HfWNi2 (space group Pmmm) / WC / V/N: 14 Å^3/atom
ZrTi3O8 (space group Cm), +2% uniaxial strain along [100] / rigid-ion Morse (force field) / V/N: 12 Å^3/atom
ZnSnN2 (space group Ima2) / SevenNet-l3i5 (machine-learned potential) / V/N: 17 Å^3/atom
Al3P2As (space group P3m1), -1.5% uniaxial strain along [0001] / MS2 / V/N: 21 Å^3/atom
tetragonal magnesium zinc fluoride (MgZnF$_{4}$) (space group P$\bar{4}$2$_{1}$m), +1% (001) biaxial strain / PBE / V/N: 12 Å^3/atom
orthorhombic lanthanum palladium cobalt silicide (La$_{2}$PdCoSi$_{4}$) (space group Amm2), at p = 16 GPa / PBEsol / V/N: 16 Å^3/atom
Cr3Fe3Ni2C2 (space group P-4m2), +0.8% uniaxial strain along [110] / PBEsol (remark: doubtful) / V/N: 10 Å^3/atom
tetragonal strontium hafnium titanium oxide (Sr$_{2}$HfTiO$_{6}$) (space group P4/mmm), +3% (001) biaxial strain / PBE / V/N: 14 Å^3/atom
trigonal Ti$_{3}$Ta$_{3}$C$_{4}$Si$_{2}$ (space group P3m1) / SevenNet-0 (machine-learned potential) / V/N: 13 Å^3/atom
trigonal Yb-Mg-Bi compound YbMg$_{2}$Bi$_{2}$ (space group P$\bar{3}$m1), -1.2% (0001) biaxial strain / PBE / V/N: 30 Å^3/atom; vs observed: unstrained YbMg2Bi2 (P-3m1): volume = 29.57 Å³/atom (173 K, diffraction)
tetragonal Mg-Pd-Zn compound Mg$_{2}$PdZn (space group P4/mmm), uniaxial [001] strain of +0.5% / PBE / V/N: 17 Å^3/atom
brookite TiO$_{2}$ (space group Pbca), +1.6% (010) biaxial strain / PBEsol / V/N: 11 Å^3/atom; vs observed: unstrained TiO2 (Pbca): volume = 10.72 Å³/atom (diffraction)
orthorhombic Ta$_{3}$CN$_{2}$ (space group Amm2), -0.5% (001) biaxial strain / PBE / V/N: 12 Å^3/atom
monoclinic cobalt nickel boride (CoNiB$_{2}$) (space group P2$_{1}$/m) / PET-OMAD-S (machine-learned potential) / V/N: 8 Å^3/atom
ZrTiO4 (space group I-4m2), +4.5% biaxial strain in the (001) plane / rigid-ion Morse (force field) / V/N: 14 Å^3/atom
monoclinic titanium tin selenide (TiSnSe$_{4}$) (space group P2/m), at p = 4 GPa / PBE+D3(BJ) / V/N: 22 Å^3/atom
trigonal GeSiO$_{4}$ (space group P321), uniaxial [0001] strain of +1% / rigid-ion Morse (force field) / V/N: 18 Å^3/atom
zinc-blende AlP (space group F-43m) / r2SCAN / V/N: 21 Å^3/atom
trigonal Zn$_{3}$Si$_{2}$GeN$_{6}$ (space group P31m), uniaxial [11$\bar{2}$0] strain of +0.8% / PET-OMat-S (machine-learned potential) / V/N: 11 Å^3/atom
orthorhombic strontium lead ruthenium oxide (SrPbRu$_{2}$O$_{6}$) (space group Amm2) / PBEsol / V/N: 12 Å^3/atom
Ba5EuAu20Zn2 (space group Pmm2) / PBE+U / V/N: 24 Å^3/atom
fluorite-type CoSi$_{2}$ (space group Fm$\bar{3}$m) / PW91 / V/N: 13 Å^3/atom; vs observed: volume = 12.87 Å³/atom (diffraction)
trigonal zirconium tantalum aluminum carbide (ZrTaAlC) (space group P3m1) / PBE / V/N: 16 Å^3/atom
Ba2ZrPbO6 (space group Fm-3m), -1% biaxial strain in the (001) plane / PBEsol / V/N: 15 Å^3/atom